GGA-PBEsol predicts that Ni₂Mo (P6/mmm, No. 191) has a bulk modulus of 262 GPa. PET-OMat-S (machine-learned potential) predicts that PbGe3Si2N8 (R-3m) has a bulk modulus of 205 GPa. MACE-MPA-0+D3(BJ) (machine-learned potential) predicts that Ba2AlO3Br (P4/nmm) has a bulk modulus of 48 GPa. PET-OMAD-S (machine-learned potential) gives CaAgBi (F-43m) a bulk modulus of 47 GPa. GGA-PBEsol gives Al2SSe2 (C2/m) a bulk modulus of 52 GPa. PET-OMAD-S (machine-learned potential) predicts that Ca2PbTe3 (P-3m1) has a bulk modulus of 37 GPa. MACE-MPA-0 (machine-learned potential) gives AlGaScN₃ (Imm2, No. 44) a bulk modulus of 214 GPa. GGA-PBEsol predicts that Zr4MgSn (I422) has a bulk modulus of 96 GPa. r²SCAN predicts that PdAu (P6̄m2, No. 187) has a bulk modulus of 170 GPa. PET-OMat-S (machine-learned potential) gives HgMg₂N₂ (I4/mmm, No. 139) a bulk modulus of 103 GPa. HSEsol gives Ba2SnGe (Amm2) a bulk modulus of 34 GPa. GGA-PBEsol gives MgBe3S2Te2 (R3m) a bulk modulus of 61 GPa. r²SCAN predicts that MnFeIrSn (Pmmm) has a bulk modulus of 164 GPa. PET-OMat-S (machine-learned potential) gives InAlPBi (Pmc2₁, No. 26) a bulk modulus of 46 GPa. MACE-MPA-0 (machine-learned potential) predicts that TaCoGe (P4/nmm) has a bulk modulus of 196 GPa. GGA-PBEsol gives CdZn₃MgTe₅ (P1, No. 1) a bulk modulus of 45 GPa. SevenNet-0+D3(BJ) (machine-learned potential) predicts that Mg₃LiKO₄ (Cm, No. 8) has a bulk modulus of 65 GPa. SevenNet-l3i5 (machine-learned potential) predicts that Sn₂Ag₃Au₃ (P6̄m2, No. 187) has a bulk modulus of 85 GPa. r²SCAN gives Pd₈NbTi₃ (C2/m, No. 12) (remark: doubtful: this method may have relaxed the cell to another structure than the given one) a bulk modulus of 182 GPa. GGA-PBEsol predicts that copper gallium oxide (C2/m, No. 12) has a bulk modulus of 167 GPa. As measured, CuGaO2 (delafossite, R-3m) has a bulk modulus of 202 GPa (powder). PET-OMat-S (machine-learned potential) predicts that Ta₂SiP (P4mm, No. 99) has a bulk modulus of 164 GPa. HSE predicts that PbNb₂ (I4/mmm, No. 139) has a bulk modulus of 157 GPa. SevenNet-l3i5 (machine-learned potential) gives Mg2SnSiAs4 (I-4) a bulk modulus of 53 GPa. GGA-PBEsol gives NbAl₃O₇ (Cmcm, No. 63) a bulk modulus of 97 GPa. BEEF-vdW gives Mg₃PCl₃ (Pm3̄m, No. 221) a bulk modulus of 52 GPa. GGA-PBEsol predicts that In3BSbAs3 (Amm2) has a bulk modulus of 61 GPa. rVV10 gives VN₂F₄ (P1̄, No. 2) a bulk modulus of 15 GPa. GGA-PBEsol gives Au₂InSb (R3̄m, No. 166) a bulk modulus of 86 GPa. PET-OMat-S (machine-learned potential) gives half-Heusler IrHfAs a bulk modulus of 173 GPa. GGA-PBEsol gives Ga₃InSbAs₃ (Pm, No. 6) a bulk modulus of 60 GPa. MACE-MPA-0 (machine-learned potential) predicts that AuScBa₂O₆ (Fm3̄m, No. 225) has a bulk modulus of 134 GPa. PET-OMat-S (machine-learned potential) predicts that NaBe4P3 (R-3m) has a bulk modulus of 70 GPa.